[vdW-DF2] RuAl₂ (No. 63): heat of formation = -0.62 eV atom⁻¹
[HISS] La₃NbO₇ (No. 62), +2.4% (100) biaxial strain, out-of-plane dimension fixed (remark: doubtful): average electron effective mass = 1.52 mₑ
[vdW-DF-C09] zircon-type LuAsO₄ (remark: doubtful: it includes the strain energy of another functional's geometry): heat of formation = -2.35 eV atom⁻¹
[N12] Sc₃GeN (No. 221), P = 12 GPa: volume per atom = 14.6 Å³/atom
[PET-MAD-S 1.6 (machine-learned potential)] CdSb₂ (No. 98) (remark: without LO-TO splitting): highest Γ-point phonon frequency = 177 cm-1
[SCAN] Ta₄Mo₂C₃ (No. 156) (remark: doubtful: it includes the strain energy of another functional's geometry): heat of formation = -0.46 eV atom⁻¹
[DD-RSH-CAM] Pb₉Sb₈S₂₁ (No. 15): calculated direct gap Eg,dir = 2.324 eV [measured: band gap = 1.5 eV (powder, diffuse reflectance absorption edge)]
[HSE06+D3] ordered InTe₀.₅Se₀.₅ (No. 156), P3m1-type order, 17% pairs of dissimilar atoms: theoretical density = 5.477 g/cm3, nearest-neighbor distance averaged over all atoms = 2.737 Å, cell parameter a = 4.176 Å, unit-cell parameter c = 35.03 Å
[PBEsol] NbGeO₄ (No. 82): DOS within ~0.2 eV of EF = 0.551 states/eV per atom, C11 = 7.41 GPa, C12 = 12.67 GPa, C13 = 8.93 GPa, C33 = 28.95 GPa, C44 = 3.12 GPa
[PBEsol] K₂ZnCl₄ (No. 12): theoretical density = 2.732 g/cm3, nearest-neighbor distance averaged over all atoms = 2.619 Å, cell parameter a = 12.87 Å, unit-cell edge length b = 3.866 Å, unit-cell parameter c = 7.883 Å, β (conventional cell) = 117.8 °
[r²SCAN] TiGeO₄ (No. 82), (001) biaxial strain, ε = +1.5%: strain energy = 0.526 meV atom⁻¹, half-trace of the in-plane stress tensor (compression negative) = 0.239 GPa
[PBEsol] Nb₅Ir (No. 65): volume per atom = 16.7 Å³/atom